Calculations on Ba2CaB6O12 (R-3) with r²SCAN yield an atomic volume of 12 Å^3/atom. Experiment gives it a volume of 12.48 Å³/atom (diffraction). With r²SCAN, we obtain for hexagonal Co3Hf2Si (P6_3/mmc) an atomic volume of 13 Å^3/atom. With r²SCAN+U+rVV10, we obtain for rhombohedral MnSrLi2Br6 (R3) an atomic volume of 27 Å^3/atom. Calculations on RhPtCu2 (R-3m) with r²SCAN yield an atomic volume of 13 Å^3/atom. With r²SCAN, we obtain for orthorhombic Rh5Sr2Si4 (Fmmm) an atomic volume of 18 Å^3/atom. With r²SCAN+rVV10, we obtain for Rb3TlAt4 (I4/mmm) an atomic volume of 50 Å^3/atom. With r²SCAN, we obtain for orthorhombic GaVTa (Imma) an atomic volume of 15 Å^3/atom. With r²SCAN+rVV10, we obtain for monoclinic C7H11NO4 (P2_1) an atomic volume of 8 Å^3/atom. As measured, C7H11NO4 (P21) has a volume of 8.09 Å³/atom (100 K, diffraction). Calculations on triclinic Ca2Cr(PO4)2·2H2O (P-1) with r²SCAN+U yield an atomic volume of 10 Å^3/atom. Calculations on monoclinic Ag2RbCs3P2 (Pm) with r²SCAN+rVV10 yield an atomic volume of 33 Å^3/atom. With r²SCAN+rVV10, we obtain for trigonal PdAgCsBr6 (P312) an atomic volume of 36 Å^3/atom. With r²SCAN+rVV10, we obtain for Sb3Br2F16 (C2/c) an atomic volume of 16 Å^3/atom. Measurements on it find a volume of 17.82 Å³/atom (diffraction). With r²SCAN+U, we obtain for orthorhombic Mo2LaF11 (Ibam) an atomic volume of 15 Å^3/atom. Calculations on tetragonal Ni4Mg3Sc (P4/mmm) with r²SCAN yield an atomic volume of 14 Å^3/atom. Calculations on monoclinic Zr2HfC3 (C2/m) with r²SCAN yield an atomic volume of 13 Å^3/atom. Calculations on tetragonal Mo4Zr3 (I4/mmm) with r²SCAN yield an atomic volume of 18 Å^3/atom. With r²SCAN, we obtain for tetragonal ZnCuSrSi2 (I-4m2) an atomic volume of 18 Å^3/atom. With r²SCAN, we obtain for monoclinic InRhY4Ge4 (C2/m) an atomic volume of 21 Å^3/atom. Calculations on orthorhombic Ce7Li8Ge10 (Cmmm) with r²SCAN yield an atomic volume of 21 Å^3/atom. In experiments on Ce7Li8Ge10 (Cmmm), the volume is 20.79 Å³/atom (200 K, diffraction). With r²SCAN, we obtain for tetragonal La3As2O7Br (P4_2/mnm) an atomic volume of 18 Å^3/atom. With r²SCAN, we obtain for La3IrPt (C2/m) an atomic volume of 31 Å^3/atom. With r²SCAN+U+rVV10, we obtain for cubic NiNa6Br6Cl2 (Fm-3m) an atomic volume of 25 Å^3/atom. With r²SCAN, we obtain for trigonal GaCdAgF6 (P-31c) an atomic volume of 14 Å^3/atom. Calculations on rhombohedral PdRh2MgSc4 (R-3m) with r²SCAN yield an atomic volume of 18 Å^3/atom. Calculations on BaPt2SnBi (P21/m) with r²SCAN+rVV10 yield an atomic volume of 25 Å^3/atom. Calculations on tetragonal TaTi2Zr (P4/mmm) with r²SCAN yield an atomic volume of 19 Å^3/atom. Calculations on orthorhombic Sn2Sc (Cmcm) with r²SCAN yield an atomic volume of 24 Å^3/atom. Calculations on tetragonal Nb4SiSb2 (I4/mcm) with r²SCAN yield an atomic volume of 19 Å^3/atom. Calculations on monoclinic Ag2Po (P2_1/c) with r²SCAN yield an atomic volume of 24 Å^3/atom. Calculations on monoclinic InPt4Pd3 (C2/m) with r²SCAN yield an atomic volume of 16 Å^3/atom. Calculations on C4H10Co2Cs2O12P4 (P21/c) with r²SCAN+rVV10 yield an atomic volume of 12 Å^3/atom. As measured, it has a volume of 12.36 Å³/atom (293 K, diffraction). Calculations on NiFe(BO3)2 (R-3) with r²SCAN+U yield an atomic volume of 9 Å^3/atom.